Q: What does DFT-LDA give for Ru3Rh4Co (Amm2)?
A: The calculated band gap is 0.00 eV.

Q: What does HSE06 hybrid DFT give for BeLi2F4 (I-42m)?
A: The calculated band gap is 10.40 eV.

Task: estimate the OFR2 result for Ti2Co5NiAl4 (I4/mmm) (+1.5% strain along the [001] axis, no transverse cell relaxation).
Answer: calculated band gap 0.00 eV

Q: What does r²SCAN50 give for KAg2PCl6 (R3)?
A: The calculated band gap is 6.83 eV.

Q: What does r²SCAN+SOC give for Ba2RuPbS6 (P4/mmm) (at 4 GPa)?
A: The calculated band gap is 0.00 eV.

Task: estimate the r²SCAN0 result for SrCaLa2Ag2Se6 (Pm).
Answer: calculated band gap 2.89 eV

Q: What does HSE06 hybrid DFT give for Ge9Sn (I-4)?
A: The calculated band gap is 0.53 eV.
As measured, Ge0.9Sn0.1 (alloy, Fd-3m) has a smallest direct gap of 0.53 eV (film, 59 nm, 82 K, photovoltage spectroscopy).

Task: estimate the TPSS result for ZnPtO3 (Cmmm).
Answer: calculated band gap 0.35 eV

Task: estimate the HSE06+D3(BJ) result for C8H7BrO2 (P-1) (-2% biaxial strain in the (001) plane).
Answer: calculated band gap 3.28 eV

Q: What does OFR2 give for Ta3SBr7 (Cm) (uniaxial [010] strain of +1.5%)?
A: The calculated band gap is 0.87 eV.

Task: estimate the TPSS result for AuPd5Sn6 (P-3m1).
Answer: calculated band gap 0.00 eV

Task: estimate the DD-PBE0 result for KTlO (C2/m) (-3.6% strain along the [010] axis, no transverse cell relaxation).
Answer: calculated band gap 2.12 eV

Q: What does HSE06 hybrid DFT give for La3Mg4Lu (P4/mmm) (+0.75% (001) biaxial strain)?
A: The calculated band gap is 0.00 eV.

Q: What does r2SCAN meta-GGA give for FeV2InN (P4/mmm) (cell parameters taken from FeCo2InN)?
A: The calculated band gap is 0.00 eV.

Q: What does TASK give for RaN2 (C2/c) (-0.75% biaxial strain in the (010) plane)?
A: The calculated band gap is 0.00 eV.

Task: estimate the DFT-LDA result for Mg3GaSn4 (Pmmm) (-1% (001) biaxial strain).
Answer: calculated band gap 0.00 eV

Q: What does HSE06 hybrid DFT give for BaBiCuTe2Se (Cmc2_1)?
A: The calculated band gap is 1.38 eV.

Task: estimate the HSE06 hybrid DFT result for ZrNbPd12Sb2 (I4/mmm) (+1.6% strain along the [100] axis, no transverse cell relaxation).
Answer: calculated band gap 0.00 eV

Task: estimate the rMS-RPBEl result for Sn3Cd2SeTe4 (R3m).
Answer: calculated band gap 0.00 eV

Task: estimate the HSE12s result for SnGe9Si2 (P-4m2).
Answer: calculated band gap 0.62 eV

Q: What does r2SCAN meta-GGA give for MoCrPt6 (P4/mmm) (+1% (100) biaxial strain)?
A: The calculated band gap is 0.00 eV.

Q: What does HSE06 hybrid DFT give for InGaPSb (R3m) (uniaxial [11-20] strain of -3%)?
A: The calculated band gap is 0.00 eV.

Task: estimate the r²SCAN0 result for CF5NS2 (P-1) (+2% (100) biaxial strain, out-of-plane dimension fixed).
Answer: calculated band gap 5.73 eV

Q: What does HSE06 hybrid DFT give for Bi2TeO6 (Cmce) (-3% biaxial strain in the (100) plane, other dimensions held)?
A: The calculated band gap is 3.05 eV.